Calculated properties

vdW-DF3-opt2 run on KN3 (space group R-3m) finished: volume = 19.6 Å³/atom [measured: KN3 (I4/mcm): volume = 16.62 Å³/atom (diffraction)]
HISS run on YSc3In2N6 (space group P3m1), +1.5% biaxial strain in the (10-10) plane finished: volume = 12.4 Å³/atom
PET-MAD-S 1.6 (machine-learned potential) run on Al5PAs2Sb2 (space group No. 160) finished: volume = 25.0 Å³/atom
r2SCAN+D3(BJ)-ATM run on Ba2Rh2Zn intermetallic (space group No. 71) finished: volume = 24.2 Å³/atom
PET-OMat-S (machine-learned potential) run on Co2Fe7 (space group P-31m) finished: volume = 10.7 Å³/atom
LDA run on CaSn2Se3 (calcium tin selenide) (space group No. 164) finished: volume = 25.7 Å³/atom
rSCAN run on periclase (MgO), +0.75% strain applied along the [111] axis finished: volume = 9.3 Å³/atom [measured: unstrained MgO (Fm-3m): volume = 9.33 Å³/atom (298 K, diffraction)]
r2SCAN run on Mg4ZnGa intermetallic (space group No. 123) finished: volume = 19.6 Å³/atom
PET-MAD-S 1.6 (machine-learned potential) run on Cs2Na2PoTe (space group Imma) finished: volume = 41.2 Å³/atom
MACE-MPA-0+D3(BJ) (machine-learned potential) run on MgTe (magnesium telluride) (space group No. 164) finished: volume = 32.2 Å³/atom [measured: MgTe (P63mc): volume = 33.00 Å³/atom (diffraction)]
HSE06 run on CuSnAs2 (copper tin arsenide) (space group No. 122) finished: volume = 24.0 Å³/atom
HSEsol run on Al5AsSb4 (space group R3m), at 3 GPa finished: volume = 26.3 Å³/atom